1. PtRa2 (Fm-3m, no. 225): hybrid DFT (HSE06) theoretical band gap 0.00 eV
2. La2TeS2 (Pnma, no. 62): hybrid DFT (HSE06) theoretical band gap 0.75 eV
3. copper tantalum nitride (P6_3/mmc, no. 194): hybrid DFT (HSE06) theoretical band gap 1.67 eV [measured: CuTaN2 (delafossite, R-3m): band gap = 1.5 eV (powder, diffuse reflectance)]
4. gallium oxide chloride (Pca2_1, no. 29): hybrid DFT (HSE06) theoretical band gap 4.34 eV
5. Al2KSbO6 (C2/m, no. 12): DFT (r2SCAN) theoretical band gap 4.60 eV
6. PtSrF6 (R-3, no. 148): DFT (r2SCAN) theoretical band gap 3.26 eV
7. Ga4NiGd (Cmcm, no. 63): DFT (r2SCAN) theoretical band gap 0.00 eV
8. B2 potassium bromide: DFT (r2SCAN) theoretical band gap 4.77 eV [measured: KBr (NaCl structure, Fm-3m): band gap = 7.5 eV (approximate value)]
9. gallium antimonate (P-42_1m, no. 113): hybrid DFT (HSE06) theoretical band gap 3.09 eV
10. YIn3Te4 (Pm-3m): r2SCAN+rVV10 theoretical band gap 0.00 eV
11. strontium gallium tantalate (I4/m, no. 87): GW (G₀W₀@r2SCAN) theoretical band gap 6.32 eV
12. BiHg4Pd3Cs2 (R-3m, no. 166), no spin: DFT (r2SCAN) theoretical band gap 0.00 eV
13. BiHg2O4B (Cm, no. 8): r2SCAN+rVV10 theoretical band gap 1.95 eV
14. TiLa2TeS4 (Pnma, no. 62): hybrid DFT (HSE06) theoretical band gap 1.84 eV
15. kyawthuite (BiSbO4) (C2/c): hybrid DFT (HSE06) theoretical band gap 4.29 eV
16. NaMg5O5F (P4/mmm): GW (G₀W₀@r2SCAN) theoretical band gap 7.87 eV
17. chalcopyrite copper thiogallate: hybrid DFT (HSE06) theoretical band gap 2.20 eV [measured: band gap = 2.43 eV (chalcopyrite)]
18. TlSmSe2 (R-3m): hybrid DFT (HSE06) (remark: 4f levels left out) theoretical band gap 1.67 eV
19. delta-rubidium triiodoplumbate: hybrid DFT (HSE06) theoretical band gap 3.12 eV
20. TiSiSe (Pnma, no. 62): r2SCAN+rVV10 theoretical band gap 0.00 eV
21. HfSeS (F-43m): hybrid DFT (HSE06) theoretical band gap 0.99 eV
22. magnesium carbodiimide (R-3m, no. 166): DFT (r2SCAN) theoretical band gap 4.27 eV
23. GaHf2 (I4/mcm, no. 140): r2SCAN+rVV10 theoretical band gap 0.00 eV [measured: band gap = 0 eV (C16 (Al2Cu type), a metal, no gap)]
24. BiCuK6O2 (Cmmm, no. 65): hybrid DFT (HSE06) theoretical band gap 1.24 eV